Simulation summary

* CaPdZnGa in R3m, No. 160: DFT-PBEsol lowest optical phonon at the zone centre (negative if imaginary) 73.03 cm⁻¹, resistivity from phonons at 300 K (in the basal plane) 23.76 μΩ cm, resistivity from phonons at 300 K (along c) 105.6 μΩ cm, electron-phonon coupling constant λ 0.976, electrons' mean free path at 300 K 3.888 nm
* chalcopyrite AgAlS2 in I-42d, -1.2% biaxial strain in the (110) plane: DFT-r2SCAN volume 20.9 Å³/atom; vs observed: unstrained AgAlS2 (I-42d): volume = 20.80 Å³/atom (diffraction)
* PbSnSSe in R3m, No. 160, at 1.5 gigapascals: PET-OMAD-S (machine-learned potential) volume 25.3 Å³/atom
* ordered Ba2PCl0.5Br0.5 in P2/m, No. 10: r2SCAN+D4 volume 36.3 Å³/atom
* LuLi2GaS4 in I-4: DFT-PBEsol energy of formation -1.32 eV/atom
* CuInSSe in I212121, No. 24: DFT-r2SCAN energy of formation -0.60 eV/atom
* LaNiAl in P4/nmm, No. 129: DFT-PBEsol lowest optical phonon at the zone centre (negative if imaginary) 93.90 cm⁻¹, resistivity from phonons at 300 K (in the basal plane) 56.07 μΩ cm, resistivity from phonons at 300 K (along c) 40.95 μΩ cm, electron-phonon coupling constant λ 0.668, electrons' mean free path at 300 K 3.010 nm
* Nb2W in I4/mmm: r2SCAN+SOC density of states within about 0.2 eV of the Fermi level 0.962 states/eV per atom, mean Fermi velocity 5.212 10⁵ m/s
* GaAl2PSb2 in Imm2, No. 44: PET-MAD-S 1.6 (machine-learned potential) volume 26.1 Å³/atom
* LuAlNb2O8 in Cm: DFT-PBEsol transverse speed of sound in a polycrystal 3.000 km/s, elastic Debye temperature 425.0 K
* Hf2Nb2Al3 in P6/mmm, No. 191: PET-OMat-S (machine-learned potential) shear modulus (Hill average) 79.02 GPa, Young's modulus (Hill average) 198.1 GPa, elastic constant C11 245.1 GPa, elastic constant C12 82.35 GPa, elastic constant C13 81.12 GPa, elastic constant C33 226.2 GPa
* Ti2Sn in P63/mmc, No. 194, (0001) biaxial strain, ε = +1.5%: PET-OMat-S (machine-learned potential) energy relative to the unstrained cell 7.155 meV/atom, mean in-plane stress, positive in tension 3.977 GPa
* Ga2SiTe in I-42d, No. 122: PBEsol+D3 lowest optical phonon at the zone centre (negative if imaginary) 54.27 cm⁻¹
* Y2PdTe in R3m, No. 160: DFT-PBEsol resistivity times mean free path, ρλ (mean over directions) 40.54 10⁻¹⁶ Ω m², resistivity times mean free path, ρλ (in the basal plane) 37.65 10⁻¹⁶ Ω m², resistivity times mean free path, ρλ (along c) 47.90 10⁻¹⁶ Ω m², Poisson's ratio (Hill average) 0.306, longitudinal speed of sound in a polycrystal 4.107 km/s, transverse speed of sound in a polycrystal 2.173 km/s
* fluorite-type AuIn2, (110) biaxial strain, ε = +0.5%: r2SCAN-L calculated band gap 0.00 eV; vs observed: unstrained AuIn2 (Fm-3m): band gap = 0 eV (a metal, no gap)
* bismuth oxysulphide in P-3m1, No. 164, under biaxial strain of +2% in the (0001) plane, other dimensions fixed: DFT-HSE06 (remark: without LO-TO splitting) top optical phonon 389 cm-1
* SnGe in Imm2, +2.25% shear strain between [010] and [100]: DFT-PBEsol lowest optical phonon at the zone centre (negative if imaginary) 31.54 cm⁻¹
* A15 Zr3Sn: DFT-r2SCAN density of states within about 0.4 eV of the Fermi level 1.213 states/eV per atom, highest zone-centre vibration of the computed cell 238.9 cm⁻¹
* BaSrCa2O2Te2 in P3m1: DFT-r2SCAN hole mass (harmonic mean over directions) 0.859 m_e
* MgAg2TiS4 in I-4, No. 82: OFR2 (remark: doubtful) mean electron mass 1.22 m_e
* Be2CdZnTe4 in I-4: DFT-PBEsol energy of formation -0.35 eV/atom
* dihafnium silicide in I4/mcm, No. 140: DFT-PBEsol lowest optical phonon at the zone centre (negative if imaginary) 108.2 cm⁻¹
* LaAuGa2 in R-3m: r2SCAN+SOC density of states within about 0.2 eV of the Fermi level 0.427 states/eV per atom, mean Fermi velocity 5.948 10⁵ m/s
* fcc Ir in Fm-3m, -1.6% biaxial strain in the (111) plane: DFT (LDA) volume 13.6 Å³/atom; vs observed: unstrained Ir (Fm-3m): volume = 14.15 Å³/atom (diffraction)
* C3Si7 in Imm2, No. 44: DFT (LDA) energy of formation 0.48 eV/atom
* KSbTe2 in C2/c, No. 15: DFT-PBEsol (remark: without LO-TO splitting) top optical phonon 162 cm-1
* CoNi2In2 in P3m1, No. 156: PET-OMat-S (machine-learned potential) bulk modulus 106 GPa
* CaPt3Si in I4mm, No. 107: DFT-PBEsol lowest optical phonon at the zone centre (negative if imaginary) 99.76 cm⁻¹, resistivity from phonons at 300 K (in the basal plane) 18.72 μΩ cm, resistivity from phonons at 300 K (along c) 15.97 μΩ cm, electron-phonon coupling constant λ 0.162, electrons' mean free path at 300 K 17.93 nm
* anti-K2NiF4-type Ca4As2O: HSEsol calculated smallest direct gap 2.191 eV
* lithiowodginite (LiTa3O8): DFT (LDA) calculated band gap 3.29 eV
* MoCu2 in Cmcm, No. 63, cell parameters taken from TiCu2: DFT-HSE06 density of states within about 0.4 eV of the Fermi level 0.595 states/eV per atom
* Rh6SnSb in Fm-3m, No. 225: DFT-r2SCAN density of states within about 0.2 eV of the Fermi level 0.835 states/eV per atom